DFT results

optB88-vdW run on AlInZn3Se5S (#146) finished: directional harmonic mean hole mass ⟨1/mh*⟩⁻¹ = 0.540 mₑ, formation energy referenced to the R3 phases of Zn3InAlSe6 and Zn3InAlS6 = 0.891 meV atom⁻¹
MACE-MPA-0 (machine-learned potential) run on ReRuRhGe (F-43m) finished: elastic constant C11 = 112.5 GPa, elastic constant C12 = 300.2 GPa, elastic constant C44 = 0.27 GPa
LC-ωPBE run on In2Al2AsBi3 (#156) finished: volume per atom = 30 Å3/atom
PET-OMAD-S (machine-learned potential) run on BaAl2Se2Te2 (Cccm), +1% uniaxial strain along [100] finished: volume per atom = 32 Å3/atom
PET-OMat-S (machine-learned potential) run on fluorite TiO2 (#225) (remark: without LO-TO splitting) finished: top zone-centre optical mode = 549 cm⁻¹; vs experiment: TiO2 (rutile, P42/mnm): highest zone-centre phonon 826 cm⁻¹ (Raman)
AM05 run on Pd2ZrSr (#123) finished: formation enthalpy = -0.6 eV atom⁻¹
DFT (LDA) run on HgMnSeTe (#156) (remark: not the ground state; doubtful: it includes the strain energy of another functional's geometry) finished: formation enthalpy = 0.1 eV atom⁻¹
DFT-PBEsol run on GaBP2 (P-4m2), +2.4% biaxial strain in the (110) plane finished: strain energy = 11.70 meV atom⁻¹, average in-plane stress (σxx + σyy)/2 (tensile > 0) = 4.938 GPa
AM05 run on B4P2AsSb (#25), external pressure of 5 GPa finished: calculated band-gap energy = 0.6 eV
DFT-PBEsol run on LaSeF (#186) finished: formation enthalpy = -2.8 eV atom⁻¹
r²SCAN+SOC run on Mo5NbW2 (#12) finished: electronic density of states near the Fermi level (within about 0.2 eV) = 0.494 states/eV per atom
DFT-PBEsol run on MoMgO4 (#88) finished: bulk elastic modulus = 102 GPa